DFT results

crystal  space group  system  functional  remark  result  experimental value
ordered Ta0.5Nb0.5B  Amm2, No. 38  -  DFT (PBEsol)  -  density of states within about 0.2 eV of the Fermi energy 0.225 states/eV per atom; arithmetic mean of the Voigt and Reuss shear moduli 221.1 GPa; Hill-averaged Young's modulus 529.8 GPa  -
PtGe4  P4/nbm, No. 125  (101) face, slab thickness = 7.6 Å  DFT (PBEsol)  -  density of states within about 0.2 eV of the Fermi energy 0.300 states/eV per atom  -
body-centered cubic Au  -  (111) face, slab thickness = 13.1 Å  DFT (PBEsol)  -  density of states within about 0.2 eV of the Fermi energy 0.268 states/eV per atom  -
TiVGe2  Imm2, No. 44  (100) face, slab thickness = 6.4 Å  DFT (PBE)  -  density of states within about 0.2 eV of the Fermi energy 0.869 states/eV per atom  -
LaYC2I2  Cm  -  WC  -  density of states within about 0.2 eV of the Fermi energy 0.292 states/eV per atom  -
HfTaC2  P4/mmm, No. 123  (110) face, slab thickness = 6.8 Å  DFT (PBE)  -  density of states within about 0.2 eV of the Fermi energy 0.275 states/eV per atom  -
zinc-blende FeN  F-43m, No. 216  (110) face, slab thickness = 10.5 Å  vdW-DF-cx  doubtful  density of states within about 0.2 eV of the Fermi energy 0.813 states/eV per atom  -
IrSi  -  (100) film, about 8 Å thick, with C for the outermost Si  DFT (PBE)  doubtful  density of states within about 0.2 eV of the Fermi energy 0.400 states/eV per atom  -
Mn2InB2  Cmmm, No. 65  (100) face, slab thickness = 4.3 Å  rev-vdW-DF2  doubtful  density of states within about 0.2 eV of the Fermi energy 1.438 states/eV per atom  -
BaNi2As2  C2/m, No. 12  (001) face, slab thickness = 7.9 Å  DFT (PBE)  -  density of states within about 0.2 eV of the Fermi energy 0.515 states/eV per atom  -
CoNiSi2As2  R3m, No. 160  (11-20) face, slab thickness = 8.2 Å  DFT (PBE)  -  density of states within about 0.2 eV of the Fermi energy 0.423 states/eV per atom  -
TiVSi4  Amm2, No. 38  -  rev-vdW-DF2  -  density of states within about 0.2 eV of the Fermi energy 0.523 states/eV per atom  -
Ta2W2Mo  Fmm2, No. 42  (010) face, slab thickness = 9.1 Å  DFT (PBE)  doubtful  density of states within about 0.2 eV of the Fermi energy 0.711 states/eV per atom  -
PdSn4  Ccce  (110) surface, 8.6 Å film  DFT (PBE)  -  density of states within about 0.2 eV of the Fermi energy 0.462 states/eV per atom  -
CaBi2  Cmcm, No. 63  (001) face, slab thickness = 6.8 Å  revPBE+D3(BJ)  doubtful  density of states within about 0.2 eV of the Fermi energy 0.939 states/eV per atom  -
L12 FePd3  Pm-3m  -  DFT (PBE)  -  density of states within about 0.2 eV of the Fermi energy 0.915 states/eV per atom; mean Fermi speed 2.941 10⁵ m/s; spin polarisation near the Fermi level -50.33 %; maximum spin magnetic moment on a single atom 3.292 μ_B  ordered moment = 3 μB (for Fe, a preliminary value, reduced to 0 K, by neutron diffraction, on an ordered as-cast sample)
In2Al5  C2/m, No. 12  -  RPBE  -  density of states within about 0.2 eV of the Fermi energy 0.403 states/eV per atom  -
ZrSnSe4  P2/m  sheet, 1 layer  PBE+D3(BJ)  -  density of states within about 0.2 eV of the Fermi energy 0.204 states/eV per atom  -
collapsed tetragonal CaFe2As2  I4/mmm, No. 139  (101) face, slab thickness = 7.3 Å  DFT (PBEsol)  doubtful  density of states within about 0.2 eV of the Fermi energy 1.320 states/eV per atom  -
Al  -  (10-10) thin film, about 7 Å thick, with ruthenium in place of the outermost aluminum  DFT (PBE)  doubtful  density of states within about 0.2 eV of the Fermi energy 0.735 states/eV per atom  -
TaNb2C3  P-3m1, No. 164  (10-10) face, slab thickness = 8.2 Å  DFT (PBE)  -  density of states within about 0.2 eV of the Fermi energy 0.368 states/eV per atom  -
NbW2  Fmmm, No. 69  (100) face, slab thickness = 4.8 Å  vdW-DF-cx  -  density of states within about 0.2 eV of the Fermi energy 1.399 states/eV per atom  -
Zr3Ru3VSi2  P-62m, No. 189  (10-10) face, slab thickness = 5.7 Å  DFT (PBE)  -  density of states within about 0.2 eV of the Fermi energy 1.099 states/eV per atom  -
orthorhombic TaNi3  -  -  DFT (PBE)  -  density of states within about 0.2 eV of the Fermi energy 0.631 states/eV per atom  -